At the hybrid DFT (HSE06) level, GaIn2BP4 in Pm shows a cell volume per atom of 20.2 Å³/atom.

At the r2SCAN+rVV10 level, Nb3Ru in Fm-3m shows a cell volume per atom of 16.5 Å³/atom.

As measured, SrSnO3 (Pnma) has a volume of 13.13 Å³/atom (diffraction). At the PET-OMAD-S+D3(BJ) (machine-learned potential) level, strontium stannate (SrSnO<sub>3</sub>) in Imma shows a cell volume per atom of 13.0 Å³/atom.

According to DFT (r2SCAN), Ga<sub>3</sub>PAsBi in Imm2 has a cell volume per atom of 24.6 Å³/atom.

At the optPBE-vdW level, SnRu<sub>2</sub>Zr in Fm-3m shows a cell volume per atom of 17.1 Å³/atom.

According to MACE-MPA-0 (machine-learned potential), VTi<sub>3</sub>C<sub>2</sub>N<sub>2</sub> in Cmmm has a cell volume per atom of 9.5 Å³/atom.

As measured, TlAsSe2 (P21/c) has a volume of 27.29 Å³/atom (293 K, diffraction). At the r2SCAN+SOC level, TlAsSe2 in R3m shows a cell volume per atom of 26.1 Å³/atom.

At the DFT (PBEsol) level, Cu<sub>3</sub>ScLuLa in I4/mmm shows a cell volume per atom of 19.2 Å³/atom.

According to DFT (PBEsol), Fe<sub>2</sub>BC in Amm2 has a cell volume per atom of 7.5 Å³/atom.

According to DFT (PBEsol), NbTi<sub>3</sub>C<sub>2</sub>N<sub>2</sub> in Pmm2 has a cell volume per atom of 10.3 Å³/atom.

In the lab, AgAlS2 (P3m1) shows a volume of 18.14 Å³/atom (diffraction). At the hybrid DFT (HSE06) level, AgAlS2 in R-3m shows a cell volume per atom of 19.7 Å³/atom.

At the r2SCAN+D3(BJ) level, InRbSbH in P3m1 shows a cell volume per atom of 29.1 Å³/atom.

At the DFT (r2SCAN) level, IrCoTa<sub>10</sub> in C2/m shows a cell volume per atom of 17.0 Å³/atom.

According to r2SCAN+D3(BJ)-ATM, ScLuRb<sub>2</sub>S<sub>4</sub> in P2/m has a cell volume per atom of 24.9 Å³/atom.

According to DFT (r2SCAN), Cs2K2P2Zn in R-3m, No. 166 has a cell volume per atom of 38.7 Å³/atom.

At the rigid-ion Morse (force field) level, ordered Mg<sub>0.5</sub>Zn<sub>0.5</sub>O in P-4m2 shows a cell volume per atom of 11.9 Å³/atom.